DFT results

Measurements on ZrAl3 (I4/mmm) find a volume of 17.26 Å³/atom (diffraction). At the DFT (PBEsol) level, cubic zirconium trialuminide shows an average volume per atom of 17 Å³/atom.

According to DFT (PBEsol), Mg2CoZn2Ag [C2/m] has an average volume per atom of 15 Å³/atom.

At the DFT (LDA) level, Cd2B [P-3m1, no. 164] (remark: without LO-TO splitting) shows a highest Γ-point phonon frequency of 571 1/cm.

According to DFT (PBEsol), YCa2SbO6 [R3, no. 146] (remark: without LO-TO splitting) has a highest Γ-point phonon frequency of 702 1/cm.

According to DFT (LDA), ordered Ga0.5Al0.5As0.5Sb0.5 [R3m, no. 160] (-1% (0001) biaxial strain) has a calculated VBM–CBM gap of 0.0 eV.

In experiments on ZnS (4H, P63mc) at ambient pressure, the band gap is 3.85 eV. According to hybrid DFT (HSE06), 4H-ZnS [P63mc] (at 2.5 GPa) has a calculated VBM–CBM gap of 3.5 eV.

According to DFT (PBEsol), ordered KTe0.5S1.5 [Cc, no. 9] has a lowest zone-center optical phonon frequency (negative if imaginary) of 52.28 1/cm, an average high-frequency dielectric constant of 4.312 and an isotropically averaged refractive index n(λ → ∞) of 2.076.

At the DFT (PBEsol) level, ordered In0.6Ga0.4As0.4Sb0.6 [R3m, no. 160] (remark: without LO-TO splitting) shows a highest Γ-point phonon frequency of 240 1/cm.

According to r2SCAN-L, vanadium metal [Pm-3n, no. 223] has a D(E) averaged from about 0.2 eV below to about 0.2 eV above E_F of 1.227 states/eV per atom.

At the SevenNet-l3i5 (machine-learned potential) level, ZnCuP2O7 [P1] shows a bulk modulus B_0 of 78 GPa.

As measured, unstrained Ti2AlN (MAX phase, P63/mmc) has a band gap of 0 eV (a metal, no gap). At the r2SCAN+D3(BJ) level, MAX-phase Ti2AlN (+0.5% (0001) biaxial strain) shows a calculated VBM–CBM gap of 0.0 eV.

At the MACE-MPA-0 (machine-learned potential) level, ordered Ba0.5Sr1.5MgAs2 [Cm, no. 8] shows a formation energy of -1.0 eV/atom.

According to PBEsol+DMFT, copper trifluoride [R-3c, no. 167] (-1.2% (10-10) biaxial strain) has a largest long-lived d-shell local moment in the paramagnetic state of 1.781 Bohr magnetons and a maximum equal-time d-shell moment of 1.832 Bohr magnetons.

According to BLYP, K2TaRuO6 [Fm-3m] (remark: not the ground state) has a D(E) averaged from about 0.2 eV below to about 0.2 eV above E_F of 0.453 states/eV per atom, a spin polarization ratio near the Fermi energy of 23.64 % and a maximum spin magnetic moment on a single atom of 0.809 Bohr magnetons.

At the BLYP level, Zr6AuGa [Pm-3, no. 200] shows an average volume per atom of 22 Å³/atom.

According to SCAN, SnGe [P-3m1] has an average volume per atom of 29 Å³/atom.

At the DFT (r2SCAN) level, CaBeSe2 [Cm] shows a calculated VBM–CBM gap of 2.3 eV.

At the DFT (r2SCAN) level, TiTaAlC [P-6m2, no. 187] shows a formation energy of -0.8 eV/atom.

At the DFT (PBEsol) level, KTlPb2Cl6 [R3] shows an average volume per atom of 33 Å³/atom.

According to DFT (r2SCAN), ordered Ga0.8Al0.2P [I-4, no. 82] has a hole effective mass (harmonic mean over directions) of 0.255 m_e.

According to SOGGA11, ZnPdNiIn [F-43m, no. 216] (remark: without LO-TO splitting) has a highest Γ-point phonon frequency of 172 1/cm.

According to DFT (r2SCAN), PbSn4SeTe4 [I4mm, no. 107] has a lattice parameter a of 4.493 Å, a lattice parameter c of 32.03 Å, a crystal density of 6.532 g/cm3 and a nearest-neighbor distance averaged over all atoms of 2.986 Å.

At the DFT (PBEsol) level, ScPt2Zn [P4/mmm, no. 123] shows a D(E) averaged from about 0.2 eV below to about 0.2 eV above E_F of 0.277 states/eV per atom, an average v_F of 7.368 10⁵ m/s, a VRH shear modulus G of 51.23 GPa, a polycrystalline Young's modulus (Hill) of 139.8 GPa, a C11 of 200.6 GPa and a C12 of 178.8 GPa.

At the rSCAN level, YMnSi [P4/nmm, no. 129] (in the unit cell of LaMnSi) shows a calculated VBM–CBM gap of 0.0 eV.